First-principles data

Within r²SCAN+U, tetragonal CrNbO$_4$ in I4$_1$md is found to have a bulk modulus B$_0$ of 223 GPa. Experimentally, CrNbO4 (alloy, P42/mnm) has a bulk modulus of 180 GPa.